Compound & Symmetry & Case & observed & Functional & Cell volume per atom [A^3/atom] \\
\hline
Co7Cu & P4/mmm, #123 & (001) in-plane biaxial strain of -1.5% & - & MEAM (force field) & 11.0 \\
GeBiSbSe4 & I-4m2, #119 & - & - & PET-OMat-S (machine-learned potential) & 27.4 \\
cadmium sulphide (CdS) & P6_3mc, #186 & at 1.5 GPa & CdS (F-43m) at ambient pressure: volume 24.81 Å³/atom (diffraction) & PET-MAD-S 1.6 (machine-learned potential) & 24.8 \\
AuNi & C2/m, #12 & (100) in-plane biaxial strain of -3% & - & SevenNet-l3i5 (machine-learned potential) & 14.2 \\
Al2Ga4N3As3 & P3m1, #156 & (0001) in-plane biaxial strain of -1% & - & DFT-PBEsol & 16.1 \\
Cu4OS & P-43m, #215 & +2% uniaxial deformation along [111] & - & PBE+D3(BJ) & 16.1 \\
PbTaS2 & P6_3/mmc, #194 & - & - & PET-OMat-S (machine-learned potential) & 22.3 \\
copper(I) nitride (Cu3N) & Pm-3m, #221 & -2.4% uniaxial deformation along [001] & unstrained Cu3N (Pm-3m): volume 13.87 Å³/atom (diffraction) & DFT-PBEsol & 13.4 \\
ordered Sn0.75Ge0.25O2 & Immm, #71 & - & - & rigid-ion Morse (force field) & 11.3 \\
ordered Cd0.8Hg0.2S & P3m1, #156 & -1.6% uniaxial deformation along [0001] & - & DFT-PBEsol & 24.8 \\
LiNaB2F8 & Amm2, #38 & - & - & DFT-PBEsol & 11.4 \\
WZ indium arsenide & - & - & InAs (F-43m): volume 27.79 Å³/atom (diffraction) & DFT-PBEsol & 28.2 \\
ZnSnF6 & Pm & - & ZnSnF6 (R-3): volume 13.55 Å³/atom (diffraction) & PET-OMAD-S (machine-learned potential) & 13.0 \\
CsCl-type AlSc & - & - & - & DFT-PBEsol & 18.7 \\
W3NbS8 & P-6m2, #187 & - & - & GFN1-xTB (tight binding) & 16.9 \\
TaNbCo4 & P-6m2 & +1.6% biaxial strain in the (0001) plane & - & PET-OMat-S (machine-learned potential) & 12.9 \\